{"compound": "Gd3AuCu2", "space_group": "Fd-3m", "method": "PBE+U", "total magnetic moment per atom [μ_B/atom]": 3.84}
{"compound": "B2 CuZr", "system": "-1% uniaxial strain along [110]", "method": "DFT-LDA", "density of states within about 0.2 eV of the Fermi energy [states/eV per atom]": 1.271, "mean Fermi velocity ⟨v_F⟩ [10⁵ m/s]": 3.248, "ΔE vs. the undeformed cell [meV atom⁻¹]": 0.245, "uniaxial stress σ (positive in tension) [GPa]": -0.701}
{"compound": "β-Zr", "space_group": "Im-3m", "method": "DFT (PBE)", "mean atomic volume [Å^3/atom]": 22.9, "measured": "volume 23.72 Å³/atom (diffraction)"}
{"compound": "Ca3Zn4As4", "space_group": "Immm", "system": "at 2.5 GPa", "method": "DFT (PBE)", "density of states within about 0.4 eV of the Fermi energy [states/eV per atom]": 0.166}
{"compound": "Si", "space_group": "C2/m", "method": "modified Tersoff (force field)", "mean atomic volume [Å^3/atom]": 21.0, "measured": "Si (Fd-3m): volume 20.02 Å³/atom (298 K, diffraction)"}
{"compound": "Ag2InSn", "space_group": "Cmmm", "method": "DFT (PBE)", "remark": "doubtful", "density of states within about 0.2 eV of the Fermi energy [states/eV per atom]": 0.316}
{"compound": "AlGaCO", "space_group": "R3m", "system": "at 20 GPa", "method": "DFT (PBEsol)", "lowest q = 0 optical phonon frequency ν_opt (minus sign if imaginary) [cm⁻¹]": 141.3}
{"compound": "CoBr2", "system": "2D sheet, +2.4% uniaxial strain along a shortest lattice vector", "method": "revPBE", "maximum spin magnetic moment on a single atom [μB]": 2.488, "ΔE vs. the undeformed cell [meV atom⁻¹]": -0.180, "uniaxial stress (tension positive) [N/m]": 0.622}
{"compound": "W3Ru2Si10", "space_group": "C2/m", "method": "DFT (r2SCAN)", "mean atomic volume [Å^3/atom]": 13.3}
{"compound": "alpha-SnS", "space_group": "Pnma", "system": "+1.2% biaxial strain in the (100) plane", "method": "rVV10", "lowest q = 0 optical phonon frequency ν_opt (minus sign if imaginary) [cm⁻¹]": 37.70}
{"compound": "PbCdH4", "space_group": "P4/mmm", "system": "at 4 GPa", "method": "DFT (PBE)", "mean atomic volume [Å^3/atom]": 11.9}
{"compound": "Li6BSi2", "space_group": "P-62m", "system": "on the lattice of Ti6BSi2", "method": "DFT (PBE)", "average nearest-neighbor distance ⟨d_NN⟩ [Å]": 2.502, "mean radius of the first coordination shell around the lithium site [Å]": 2.722}